BaPtBi (space group Pnma), (010) surface by r2SCAN+rVV10 → electron work function 3.06 eV
MoRu2 (space group C2/m), (101) surface by DFT (r2SCAN) → electron work function 4.52 eV
(31-2)-oriented N5Sc4Zr surface (space group C2/m) by DFT (r2SCAN) → electron work function 2.36 eV
(021)-oriented CaGa4Ni surface (space group Cmcm), spin-paired calculation by DFT (r2SCAN) → electron work function 3.47 eV
Sc2Co (space group I4/mmm), (001) surface, no spin by DFT (r2SCAN) → electron work function 3.58 eV
Mn6AlGe (space group C2/m), (111) surface by DFT (r2SCAN) → electron work function 4.21 eV
(11-21)-oriented Co3Si2Y surface (space group P6/mmm), spin-paired calculation by DFT (r2SCAN) → electron work function 4.27 eV
(01-1)-oriented Hf3Ni7 surface (space group P-1), spin-paired calculation by DFT (r2SCAN) → electron work function 4.31 eV
(011)-oriented MnP-type iridium monosilicide surface by DFT (r2SCAN) → electron work function 4.83 eV; vs observed: IrSi (Pnma): work function 5.08 eV (photoemission in UHV)
Mn2Fe21B6 (space group Fm-3m), (100) surface by DFT (r2SCAN) → electron work function 4.19 eV
MoB3 (molybdenum triboride) (space group R-3m), (11-23) facet by DFT-PBEsol → electron work function 4.84 eV
Lu6N5 (space group C2/m), (10-1) surface by DFT (r2SCAN) → electron work function 2.26 eV
AcTe (space group Fm-3m), (100) surface by DFT (LDA) → electron work function 2.85 eV
(103)-oriented CuNb5 surface (space group P4/mmm) by DFT-PBEsol → electron work function 4.43 eV
(11-24)-oriented CaInLa surface (space group P63/mmc) by DFT (r2SCAN) → electron work function 3.05 eV
(101)-oriented PtSiY surface (space group Pnma) by DFT (r2SCAN) → electron work function 2.97 eV
RuN2 (ruthenium dinitride) (space group Pnnm), (001) facet by DFT (r2SCAN) → electron work function 3.91 eV
(10-11)-oriented Hf2LaN3 surface (space group P-3m1) by DFT (r2SCAN) → electron work function 2.34 eV
(110)-oriented AlMgPt2 surface (space group Fm-3m) by DFT (r2SCAN) → electron work function 4.48 eV
(100)-oriented SeZr2 surface (space group Pnma) by DFT (r2SCAN) → electron work function 3.69 eV
(001)-oriented IrNi3Si4 surface (space group P21/m), spin-paired calculation by RPBE → electron work function 4.39 eV
(10-17)-oriented Cu6Ge surface (space group R-3m) by DFT (r2SCAN) → electron work function 4.79 eV
BiSb2Te3 (space group P-3m1), (0001) surface by rev-vdW-DF2 → electron work function 4.88 eV
(130)-oriented BiCHf3 surface (space group Cmcm) by DFT (r2SCAN) → electron work function 3.89 eV